intermetallic NiCoIn in P6₃/mmc, #194, at 16 GPa by revPBE (remark: doubtful) → net magnetic moment 0.2 μB per atom
Br₂MnO₂Ti in Pmm2, #25 by TPSS → net magnetic moment 0.8 μB per atom
CoNi6Cu in P4/mmm by DFT (PBEsol) → net magnetic moment 0.7 μB per atom
nickel oxide in R3̄m, #166, -2.4% biaxial strain in the (11-20) plane by WC → net magnetic moment 0.0 μB per atom
L12-ordered Fe₃Pt by LAK → net magnetic moment 2.4 μB per atom [measured: saturation moment per atom 2.2 μB (Cu3Au (L1_2) type, ordered, extrapolated to 0 K, magnetization)]
vanadium iron carbide VFeC in P3m1, #156 by revPBE → net magnetic moment 0.5 μB per atom
intermetallic MnFeNi₂ in Pmm2, #25, -3.6% uniaxial strain along [100] by DFT (PBEsol) (remark: doubtful) → net magnetic moment 1.0 μB per atom
CrGeTe₃, 2D sheet, +3.6% biaxial strain in its plane by DFT (PBE) → net magnetic moment 0.6 μB per atom
FeAl in Pm-3m, at 7.5 GPa by PBE+D2 → net magnetic moment 0.3 μB per atom
neodymium aluminum gallium oxide Nd₂AlGaO₆ in R3̄, #148, +3% biaxial strain in the (0001) plane, other dimensions held by PW91 → net magnetic moment 0.6 μB per atom
ilmenite FeO₃Ti by DFT (r2SCAN) → net magnetic moment 0.0 μB per atom
manganese platinum sulfide MnPtS₂ in P3̄m1, #164 by SCAN (remark: not the ground state) → net magnetic moment 0.0 μB per atom
LaCrGe3 in P63/mmc by DFT (r2SCAN) → net magnetic moment 0.4 μB per atom [measured: saturation moment per atom 0.24 μB (hexagonal, magnetization)]
intermetallic NbCo₂ in P3̄m1, #164, on the lattice of VCo2 by DFT (PBE) → net magnetic moment 0.7 μB per atom
L10 CoPt in P4/mmm, #123 by WC → net magnetic moment 1.1 μB per atom [measured: net moment 1.2 μB/atom]
titanium niobium vanadium oxide Ti₂NbVO₈ in Immm, #71, -2.4% biaxial strain in the (010) plane by DFT (PBEsol) → net magnetic moment 0.2 μB per atom
vanadium manganese silicide V₂MnSi in Fm3̄m, #225, on the lattice of Mo2MnSi by DFT (PBEsol) (remark: doubtful) → net magnetic moment 0.2 μB per atom
intermetallic Fe₃Pt₂Ni₃ in Pmmm, #47, +0.5% biaxial strain in the (010) plane by DFT (PBEsol) → net magnetic moment 1.4 μB per atom
L12 FePd₃ by DFT-LDA → net magnetic moment 1.0 μB per atom [measured: saturation moment per atom 1 μB (Cu3Au type, approximate value)]
intermetallic NiPt₂ in Fm3̄m, #225 by hybrid DFT (HSE06) → net magnetic moment 0.8 μB per atom
europium calcium titanium oxide EuCaTi₂O₆ in P4/mmm, #123 by DFT (PBEsol) → net magnetic moment 0.7 μB per atom
intermetallic Fe₄Ni in Fmmm, #69, -2% biaxial strain in the (001) plane by DFT (PBEsol) → net magnetic moment 1.9 μB per atom [measured: unstrained Fe0.8Ni0.2 (alloy): saturation moment per atom 2.22 μB]
copper manganese vanadium oxide Cu₂MnV₃O₈ in P31c, #159 by DFT (r2SCAN) → net magnetic moment 0.6 μB per atom
intermetallic MnCoPd₃Cu₃ in P4̄m2, #115 by DFT (PBEsol) → net magnetic moment 0.8 μB per atom
manganese cobalt boride MnCoB₈ in P2/m, #10 by PW91 → net magnetic moment 0.1 μB per atom
AgLiNi₃O₈Sb in R3m, #160 by DFT (PBEsol) → net magnetic moment 0.2 μB per atom
vanadium tin selenide VSnSe₄ in P2/m, #10 by PBE+D3(BJ) → net magnetic moment 0.0 μB per atom
barium iron vanadium oxide Ba₅Fe₂V₃O₁₄ in P3̄m1, #164 by DFT (r2SCAN) → net magnetic moment 0.4 μB per atom
scandium bismuth iron oxide ScBi₂FeO₆ in C2/m, #12 by DFT (PBE) → net magnetic moment 0.3 μB per atom
Fe5Co4Mn in P4/mmm by DFT (PBEsol) → net magnetic moment 2.1 μB per atom
iron cobalt chromium oxide Fe₇CoCr₄O₁₆ in P4̄m2, #115 by DFT (r2SCAN) → net magnetic moment 0.5 μB per atom
copper manganese antimonide CuMnSb in I4̄m2, #119 by BLYP → net magnetic moment 0.0 μB per atom